Within MACE-MPA-0 (machine-learned potential), Ir2CoAl4 (space group P4/mmm) (on the lattice of Cu2CoAl4) is found to have a second-order elastic constant C<sub>44</sub> of 99.52 GPa, a Poisson's ratio (Hill) of 0.327, a polycrystalline longitudinal sound velocity of 6.122 km/s, a shear sound speed (polycrystalline) of 3.105 km/s and a Debye temperature from elastic constants of 431.1 K.

In experiments on unstrained Ta2Si (I4/mcm), the band gap is 0 eV (metallic, no gap). Within hybrid DFT (HSE06), Ta2Si (space group I4/mcm) (-0.8% uniaxial strain along [100]) is found to have a theoretical E<sub>gap</sub> of 0.00 eV.

Mn<sub>4</sub>Fe<sub>2</sub>InGa (space group Pmmm, orthorhombic) was studied in PET-OMat-S (machine-learned potential), where its ΔE<sub>f</sub> equals 0.09 eV atom⁻¹.

Within SevenNet-l3i5 (machine-learned potential), MoCo3Si2 (space group P4/mmm) is found to have a second-order elastic constant C<sub>44</sub> of 156.2 GPa, a Poisson's ratio (Hill) of 0.378, a polycrystalline longitudinal sound velocity of 7.472 km/s, a shear sound speed (polycrystalline) of 3.311 km/s and a Debye temperature from elastic constants of 492.0 K.

SrY<sub>2</sub>S<sub>3</sub> (space group P-3m1, trigonal) (started as P-3m1 (form 2)) was studied in rSCAN, where its density of states within about 0.2 eV of the Fermi energy equals 0.320 states/eV per atom.

Within hybrid DFT (HSE06), Hf<sub>2</sub>ZnAl (space group Pmmm, orthorhombic) is found to have a theoretical E<sub>gap</sub> of 0.00 eV.

As measured, unstrained CdSiAs2 (I-42d) has a band gap of 1.52 eV. chalcopyrite cadmium silicon arsenide (-1.5% biaxial strain in the (100) plane) was studied in revM06, where its theoretical lowest direct band-gap energy E<sub>dir</sub> equals 2.883 eV.

In experiments on CuAl (C2/m), the volume is 14.03 Å³/atom (diffraction). Within DFT (r2SCAN), CuAl (space group Pm-3m) is found to have a mean atomic volume of 12.9 A^3/atom.

MgNdNi2P2 (space group P-3m1) was studied in SevenNet-l3i5 (machine-learned potential), where its mean atomic volume equals 15.7 A^3/atom.

PbMnZnF6 (space group P312) (on the lattice of BaMnZnF6) was studied in DFT-PBEsol, where its magnetic moment equals 0.56 Bohr magnetons per atom.

Within MACE-MPA-0 (machine-learned potential), La<sub>2</sub>Ni<sub>2</sub>Au (space group Cmmm, orthorhombic) (-1.6% biaxial strain in the (001) plane) is found to have a strain energy E<sub>s</sub> of 3.580 meV per atom and an average in-plane stress (tensile positive) of -1.663 GPa.

MgTi<sub>3</sub>Ni<sub>4</sub> (space group R-3m, rhombohedral) was studied in rMS-RPBEl (remark: doubtful: it includes the strain energy of another functional's geometry), where its ΔE<sub>f</sub> equals -0.35 eV atom⁻¹.

Pb<sub>3</sub>Zn<sub>2</sub>STe<sub>4</sub> (space group R3m, rhombohedral) (at 3 GPa) was studied in PET-MAD-S 1.6 (machine-learned potential), where its mean atomic volume equals 27.0 A^3/atom.

Within PBEsol+D3(BJ), CI3F (space group Pnma) is found to have a theoretical E<sub>gap</sub> of 1.57 eV.

Measurements on HgTe (F-43m) find a volume of 33.70 Å³/atom (diffraction). HgTe (space group P6422) was studied in SevenNet-l3i5 (machine-learned potential), where its mean atomic volume equals 33.1 A^3/atom.

CuAgSb<sub>2</sub>Se<sub>4</sub> (space group Pmn2<sub>1</sub>, orthorhombic) (on the lattice of CuAgSb2S4) was studied in DFT-PBEsol, where its theoretical E<sub>gap</sub> equals 0.17 eV.

V<sub>5</sub>W<sub>3</sub>Pd<sub>4</sub> (space group I4mm, tetragonal) (I4mm order with 50% unlike pairs) was studied in DFT-PBEsol, where its density of states within about 0.4 eV of the Fermi energy equals 0.796 states/eV per atom.

Within DFT-PBEsol, Cs<sub>2</sub>PtTe<sub>2</sub> (space group Immm, orthorhombic) is found to have a mean atomic volume of 37.0 A^3/atom.

VGe2 (space group I4/mmm) was studied in AM05, where its theoretical E<sub>gap</sub> equals 0.00 eV.

TiNb3S6Se2 (space group R-3m) was studied in PET-OMAD-S (machine-learned potential), where its compression modulus equals 59 GPa.

Within MS2, TaGe (space group Cmmm, orthorhombic) is found to have a mean atomic volume of 18.7 A^3/atom.

Within DFT-PBEsol, Pd<sub>2</sub>PtHg<sub>2</sub>O<sub>8</sub> (space group C2/m, monoclinic) is found to have an average electron effective mass of 1.20 m₀.

double perovskite Sr<sub>2</sub>CoNbO<sub>6</sub> (space group Fm-3m, cubic) was studied in DFT-PBEsol, where its mean atomic volume equals 11.5 A^3/atom.

V5Ir (space group Cmmm) was studied in BEEF-vdW, where its density of states within about 0.2 eV of the Fermi energy equals 0.832 states/eV per atom.

Ag2CdSnSTe3 (space group Cm) (Cm order with 50% unlike pairs) was studied in hybrid DFT (HSE06), where its mass per unit volume equals 5.658 g cm⁻³, its average distance from each atom to its closest neighbor equals 2.620 angstrom, its lattice parameter a equals 12.45 angstrom, its unit cell dimension b equals 9.061 angstrom, its cell parameter along the c axis equals 8.966 angstrom and its conventional unit-cell parameter β equals 91.00 °.

Within DFT (LDA), Ge<sub>4</sub>Sb<sub>2</sub>Se<sub>7</sub> (space group R-3m, rhombohedral) (remark: doubtful: it includes the strain energy of another functional's geometry) is found to have a ΔE<sub>f</sub> of -0.28 eV atom⁻¹.

Within DFT (r2SCAN), TiFeIrZn (space group F-43m) (spins up-up-down-down) is found to have a theoretical E<sub>gap</sub> of 0.00 eV.

Ca3ZnO (space group Pm-3m) (+2% biaxial strain in the (110) plane) was studied in DFT (LDA), where its mean atomic volume equals 21.2 A^3/atom.

gallium phosphide (space group R-3m, rhombohedral) (+3% shear strain between [11-20] and [1-100]) was studied in DFT (LDA), where its strain energy E<sub>s</sub> equals 3.195 meV per atom and its shear stress equals 1.727 GPa.

Within mBEEF, Sc2CrNi9 (space group P4/mmm) (remark: doubtful: it includes the strain energy of another functional's geometry) is found to have a ΔE<sub>f</sub> of -0.23 eV atom⁻¹.

Within MACE-MPA-0 (machine-learned potential), MnAg3 (space group I4/mmm) (remark: not the ground state) is found to have a Voigt–Reuss–Hill shear modulus of 30.25 GPa, a VRH Young's modulus of 81.42 GPa, a second-order elastic constant C<sub>11</sub> of 107.5 GPa, a second-order elastic constant C<sub>12</sub> of 75.15 GPa, a second-order elastic constant C<sub>13</sub> of 79.32 GPa and a second-order elastic constant C<sub>33</sub> of 110.7 GPa.

Within PBEsol+D3(BJ), Ga<sub>3</sub>PBiSb (space group P3m1, trigonal) is found to have a density of states within about 0.2 eV of the Fermi energy of 0.095 states/eV per atom.